Computed values

[rVV10] LaTe2S (Cmcm, #63): incompressibility = 45 GPa
[PET-MAD-S 1.6 (machine-learned potential)] Y9ZnGa2 (Cmmm, #65): incompressibility = 47 GPa
[SevenNet-0 (machine-learned potential)] FePt3Ni4 (Immm, #71): incompressibility = 210 GPa
[r2SCAN meta-GGA] Ga4AlBAs4Sb2 (Cm, #8): incompressibility = 72 GPa
[MACE-MPA-0 (machine-learned potential)] Sr5Au4Ge (P4/mmm, #123): incompressibility = 34 GPa
[DFT (PBEsol)] MgY2S3 (I4/mmm): incompressibility = 93 GPa
[N12] SiC (P42/mnm, #136): incompressibility = 218 GPa; vs experiment: SiC (zinc blende (3C, beta), F-43m): bulk modulus 225 GPa (quoted earlier experiment)
[MACE-MPA-0 (machine-learned potential)] Ba2CaO3 (Immm, #71): incompressibility = 72 GPa
[DFT (PBEsol)] Ca2CuFeO3Se (P4/nmm, #129): incompressibility = 95 GPa
[PET-OMat-S (machine-learned potential)] Fe13Co2Ir (P4/mmm): incompressibility = 157 GPa
[DFT (PBEsol)] BaCaPt2Ga2 (P-3m1): incompressibility = 69 GPa
[PET-OMat-S (machine-learned potential)] HfV8Mo2W (P3m1, #156): incompressibility = 189 GPa
[MACE-MPA-0 (machine-learned potential)] B5N3As2 (Cm, #8) (remark: doubtful: it relaxed to a cell whose proportions differ from the given one's by over 8%): incompressibility = 203 GPa
[DFT (PBEsol)] Ba2SrAg6 (P6/mmm): incompressibility = 40 GPa
[PET-OMat-S (machine-learned potential)] ZrCoCu2 (I4/mmm, #139): incompressibility = 147 GPa
[DFT (PBEsol)] Nb2WGe6 (C222, #21): incompressibility = 168 GPa
[DFT (PBEsol)] SrPt3Si2 (P63/mmc, #194): incompressibility = 118 GPa
[PET-OMAD-S (machine-learned potential)] RbNa4I5 (C2/m): incompressibility = 14 GPa
[N12] reidite (ZrSiO4): incompressibility = 246 GPa; vs experiment: ZrSiO4 (I41/amd): bulk modulus 229.3 GPa (single crystal, 295 K, Voigt-Reuss-Hill average of measured adiabatic elastic constants)
[rVV10] PbSnSSe (Pm, #6): incompressibility = 32 GPa
[DFT (PBEsol)] Sr4Po3S (Pm-3m, #221): incompressibility = 35 GPa
[DFT-LDA] NaSr2O6I (Fm-3m, #225): incompressibility = 106 GPa
[r2SCAN meta-GGA] Zr2TaSi2 (P4/mbm, #127): incompressibility = 165 GPa
[PET-MAD-S 1.6 (machine-learned potential)] NaSnF2Br (P21/m): incompressibility = 26 GPa